## Li3Ni2RuO6 (C2)
r2SCAN+U results
formation energy ΔEcp relative to the most competing phases: 10 meV atom⁻¹

## Rb2Mn3O4 (C2/c)
DFT-r2SCAN results
current spin polarization along the optimal direction: 0.0 %
maximum altermagnetic spin splitting: 0.00 eV
average altermagnetic spin splitting: 0.000 eV
energy gain of the most stable altermagnetic configuration over the lowest non-altermagnetic one: -30.5 meV per magnetic atom

## Fe3CoAs4 (P21/m)
DFT-r2SCAN results
largest atomic magnetic moment: 1.97 μ_B
saturation magnetization: 0.00 T
abs(P(EF)): 0.0 %
ferromagnetic stabilization energy relative to the lowest competing magnetic order: -75 meV per magnetic atom

## HgIBr (Cm)
DFT-HSE06 results
calculated VBM–CBM gap: 2.93 eV
measured: HgIBr (alloy, Cmc21): band gap = 2.7 eV (approximate absorption edge from UV-vis diffuse reflectance)

## Ta5Nb7Re4Os4 (Pmmm)
DFT-r2SCAN results
theoretical density: 15.53 g/cm3
formation energy ΔEcp relative to the most competing phases: 11 meV atom⁻¹
energy of cohesion: 7.75 eV per atom
total density of states (TDOS) at EF: 0.34 per eV per atom

## cotunnite HfO2 (Pnma)
DFT-r2SCAN results
theoretical density: 11.76 g/cm3
formation energy ΔEcp relative to the most competing phases: 116 meV atom⁻¹
energy of cohesion: 7.70 eV per atom
measured: HfO2 (monoclinic, P21/c): cohesive energy = 7.81 eV per atom (atomization enthalpy at 298 K, thermochemical cycle); HfO2 (phase not stated): density = 10.108 g/cm³ (X-ray diffraction)

## CeMgSi2Te6 (R3)
DFT-r2SCAN results
theoretical density: 4.86 g/cm3
energy of cohesion: 3.52 eV per atom

## AuI2Br (P-1)
r2SCAN+rVV10 results
εs: 15.9

## AgScSe2 (P212121)
DFT-r2SCAN results
theoretical density: 5.78 g/cm3
formation energy ΔEcp relative to the most competing phases: 18 meV atom⁻¹
energy of cohesion: 4.25 eV per atom
measured: density = 5.33 g/cm³ (orthorhombic, AgErSe2 type, X-ray density)

## Rb2PbCl6 (Fm-3m)
r2SCAN+rVV10 results
relative Pb(s) contribution to the VB-edge states: 0.0 %

## BaSrCaP2 (Cmc21)
r2SCANh results
V/N: 31.8 A^3/atom

## CrSnO4 (C2/m)
r2SCAN+U results
theoretical density: 5.99 g/cm3
formation energy ΔEcp relative to the most competing phases: 80 meV atom⁻¹

## Zn3(SO4)2(TeO3) (P1)
DFT-HSE06 results
calculated minimum vertical gap between the valence and conduction bands: 5.19 eV

## LaNiZn4 (P-6m2)
DFT-r2SCAN results
formation energy per atom: -0.35 eV per atom

## RbK(NO3)2 (R3m)
DFT-r2SCAN results
V/N: 16.3 A^3/atom

## Eu4MnS5 (I4/m)
DFT-PBE results
magnetization M: 2.30 μB/atom